{"compound": "PbCO3", "space_group": "Pmmn", "system": "at 2 GPa", "method": "DFT (LDA)", "average volume per atom [Å^3/atom]": 11.2, "measured": "PbCO3 (Pnma) at ambient pressure: volume = 13.50 Å³/atom (diffraction)"}